formula & space group & observed & method & theoretical band gap [eV] \\
\hline
SrPd2As2 & P4/nmm & SrPd2As2 (I4/mmm): band gap = 0 eV (a metal, no gap) & HSE06 hybrid DFT & 0.00 \\
tetragonal Mg$_5$Ag$_4$Ga & P4/mmm, #123 & - & r2SCAN meta-GGA & 0.00 \\
C11H8Cl2N2OS & P-1 & - & HSE06 hybrid DFT & 4.36 \\
monoclinic Ca(NH$_2$SO$_3$)$_2$·4H$_2$O & C2/c, #15 & - & HSE06 hybrid DFT & 6.77 \\
trigonal Ra$_2$SrS$_3$ & P-3m1, #164 & - & r2SCAN+rVV10 & 2.65 \\
monoclinic Y$_4$Bi$_2$AsP & P2/m, #10 & - & HSE06 hybrid DFT & 0.00 \\
tetragonal Cu$_{15}$Nb$_2$V$_3$Se$_{20}$ & P-42m, #111 & - & HSE06 hybrid DFT & 1.77 \\
SrMg2In4Al & R-3m & - & r2SCAN meta-GGA & 0.00 \\